DFT results

vdW-DF-cx run on AlNbCSi (space group R3m), neutral Si vacancy, 28-atom cell finished: density of electronic states g(E) within roughly 0.4 eV on either side of the Fermi level = 0.335 states/eV per atom
GGA-PBEsol run on fcc copper(111), 12.6 Å thick finished: surface formation energy = 2.02 J/m2 [measured: Cu (Fm-3m): mean surface energy = 1.67 J/m² (solid-vapour, used for boundary data at 1065 C)]
r²SCAN run on zinc-blende aluminum antimonide(110), 8.7 Å thick finished: CBM depth below vacuum = 4.04 eV [measured: electron affinity = 3.65 eV (single crystal, (110) face, photoelectric threshold minus gap)]
DFT-LDA run on SiO2 (silica), (001) slab, ~9 Å thick finished: E_vac − E_VBM = 8.14 eV
r2SCAN+SOC run on cubic ScTaRu2(110) (space group Fm-3m, cubic), 8.9 Å thick (remark: doubtful: it includes the strain energy of another functional's geometry) finished: surface formation energy = 2.52 J/m2
PBE+D3(BJ) run on monoclinic ordered Sn0.5Ge1.5SiN4 (space group Pm, monoclinic), neutral point defect V_N (site 8 of 8), 28-atom cell, chemical potentials of the pure elements (remark: doubtful: it includes the strain energy of another functional's geometry) finished: formation energy E_f = 2.49 eV
PBE+D3(BJ) run on trigonal CdZn2Se3(11-20) (space group P3m1, trigonal), 8.3 Å thick (remark: doubtful: it includes the strain energy of another functional's geometry) finished: surface formation energy = 0.46 J/m2
WC run on Ni (nickel), (110) slab, ~7 Å thick, outermost Ni replaced by Pt finished: net spin moment = 0.52 μB per atom
GGA-PBE run on karrooite (magnesium dititanate) (space group Cmcm, orthorhombic), (001)-oriented surface, 5.0 Å thick finished: CBM depth below vacuum = 3.18 eV
GGA-PBEsol run on orthorhombic Ga2AlAs2Sb (space group Imm2, orthorhombic) finished: a-axis lattice constant = 4.124 Å, b-axis lattice constant = 4.126 Å, lattice parameter c = 17.44 Å, mass per unit volume = 4.901 g/cm3, mean NN distance = 2.500 Å, smallest interatomic separation = 2.479 Å
GGA-PBEsol run on hexagonal Ba2Ag2PBi (space group P-6m2, hexagonal), point defect Cs_Ba, dopant: Cs, 12.5% finished: density of electronic states g(E) within roughly 0.4 eV on either side of the Fermi level = 0.108 states/eV per atom
GGA-PBEsol run on L21 ScAu2In(110), 7.1 Å thick finished: electron work function = 4.24 eV
GGA-PBEsol run on PdNi, (110) slab, film thickness ~9 Å, {100}-oriented with respect to the parent cubic axes, Cu in place of the outermost Pd finished: electron work function = 4.85 eV
RPBE run on fcc cobalt(111), 4.0 Å thick (remark: doubtful: it includes the strain energy of another functional's geometry) finished: surface formation energy = 2.19 J/m2 [measured: Co (Fm-3m): mean surface energy = 2.282 J/m² (high temperature, near melting point)]
rev-vdW-DF2 run on ZrTi2N3 (space group P-3m1) finished: density of electronic states g(E) within roughly 0.4 eV on either side of the Fermi level = 0.388 states/eV per atom
GGA-PBEsol run on titanium dioxide-II(001), 9.8 Å thick finished: CBM depth below vacuum = 4.48 eV [measured: TiO2 (phase not stated): electron affinity = 4.2 eV (approximate, solar cell photoanode)]
r²SCAN run on orthorhombic In2Ga5P7 (space group Imm2, orthorhombic), point defect Hf_In, sublattice concentration 1/4 (remark: doubtful: it includes the strain energy of another functional's geometry) finished: energy of substitution = 0.18 eV
GGA-PBEsol run on zinc-blende GaSb (space group F-43m) (remark: doubtful: the gap is so narrow that the bands may be crossed or inverted) finished: calculated energy band gap = 0.06 eV [measured: band gap = 0.72 eV (zinc blende, 300 K, optical absorption)]
GGA-PBEsol run on trigonal MgGeN2 (magnesium germanium nitride) (space group P3m1, trigonal), neutral point defect Li_i, biaxial ε∥ = -2.25%, (0001) plane in the ordered lattice's basis, cell size 36 atoms finished: calculated width of the largest electronic gap close to EF = 0.481 eV, calculated gap between the highest occupied and lowest unoccupied levels = 0.000 eV [measured: MgGeN2 (Pna21): band gap = 4.28 eV (film, optical transmittance)]
HSE06@PBE run on orthorhombic lead chloride(010), 6.7 Å thick finished: calculated smallest valence-to-conduction band gap at the same k-point = 3.618 eV [measured: bulk PbCl2 (orthorhombic, Pnma): band gap = 4.88 eV (298 K)]
GGA-PBEsol run on Nb (space group Im-3m), (001) surface, 4.9 Å film finished: surface formation energy = 2.47 J/m2 [measured: Nb (Im-3m): mean surface energy = 2.1 J/m² (high temperature, near melting point)]
r²SCAN run on orthorhombic-II zirconia finished: cell volume per atom = 10.1 Å^3/atom [measured: ZrO2 (P21/c): volume = 11.70 Å³/atom (diffraction)]
r²SCAN run on triclinic ordered Hf0.5Zr0.5Br3.5Cl0.5 (space group P1, triclinic) (remark: doubtful: it includes the strain energy of another functional's geometry) finished: excess enthalpy over a mechanical mixture of P2 HfZrCl8 and P2 HfZrBr8 = 0.420 meV atom⁻¹
r²SCAN run on half-Heusler lithium zinc phosphide finished: K0 = 70 GPa